Task: estimate the rVV10 result for Ag2S4W (I-42m, No. 121).
Answer: V/N 25 Å^3/atom

Task: estimate the r2SCAN result for O4SiSn (I-4, No. 82) (-3.6% [100] uniaxial strain).
Answer: V/N 17 Å^3/atom

Task: estimate the LDA result for NbMoCN (R3m) (at 10 GPa).
Answer: V/N 10 Å^3/atom

Task: estimate the M06-SX result for Al2As3B2P (Cm, No. 8).
Answer: V/N 17 Å^3/atom

Q: What does PBEsol give for La2O3 (R-3c, No. 167)?
A: The V/N is 17 Å^3/atom.
When La2O3 (Ia-3) is measured, the volume is 18.62 Å³/atom (diffraction).

Task: estimate the r2SCAN result for chalcopyrite AgInS2 (I-42d, No. 122).
Answer: V/N 25 Å^3/atom
Experiment gives it a volume of 24.16 Å³/atom (diffraction).

Q: What does PBEsol give for AlCdInO4 (Imma, No. 74)?
A: The V/N is 12 Å^3/atom.

Task: estimate the LDA result for CaZn2PBr3 (Pm).
Answer: V/N 25 Å^3/atom

Q: What does AM05 give for Na2YBiTe4 (P2/m)?
A: The V/N is 32 Å^3/atom.

Q: What does optPBE-vdW give for NiO3Sn (R-3, No. 148)?
A: The V/N is 12 Å^3/atom.

Task: estimate the EAM (force field) result for Au3Mo (Pmmn, No. 59).
Answer: V/N 17 Å^3/atom

Q: What does r2SCAN+rVV10 give for PdNiIn3 (P3m1)?
A: The V/N is 19 Å^3/atom.

Task: estimate the r2SCAN result for Cd3GeN (Pm-3m, No. 221).
Answer: V/N 19 Å^3/atom

Task: estimate the r2SCAN result for H6NiSr (R-3m, No. 166).
Answer: V/N 9 Å^3/atom

Task: estimate the HSE06 result for B2Cd (P6/mmm, No. 191).
Answer: V/N 11 Å^3/atom

Q: What does PET-OMAD-S (machine-learned potential) give for Si3Sn (P-3m1, No. 164)?
A: The V/N is 23 Å^3/atom.